DFT results

[HSE06] As2O3 (space group Pnn2): calculated energy band gap = 5.26 eV; vs observed: As2O3 (monoclinic, P21/c): band gap 4.0 eV
[DD-RSH-CAM with spin-orbit coupling] Ba3H18K4Li2Mg3 (space group P-3m1): calculated energy band gap = 3.99 eV
[r²SCAN] Cu2Sb-type AlGeMn (space group P4/nmm): calculated energy band gap = 0.00 eV; vs observed: band gap 0 eV (metallic, no gap)
[HSE06] triclinic B2Mg2O5: calculated energy band gap = 7.14 eV
[r²SCAN] CaN18Si17Ti36 (space group P-6m2): calculated energy band gap = 0.00 eV
[HSE06] CsTi18Ru2Bi8O (space group P-3m1): calculated energy band gap = 0.00 eV
[HSE06] In15O48SiSrY15 (space group P1): calculated energy band gap = 4.29 eV
[HSE06] ZnAl2Se4 (space group Fd-3m): calculated energy band gap = 2.50 eV; vs observed: ZnAl2Se4 (I-4): band gap 3.68 eV (single crystal, 10 K, direct, from A exciton series limit, E||c, excitonic reflection spectra)
[HSE06] PbHf15O32 (space group P1): calculated energy band gap = 3.93 eV
[r²SCAN] C3CaPd (space group P6/mmm): calculated energy band gap = 0.00 eV
[r²SCAN] AgAl2CuS4 (space group I-4): calculated energy band gap = 2.18 eV
[HSEsol] Be3CdSe4 (space group P21): calculated energy band gap = 3.72 eV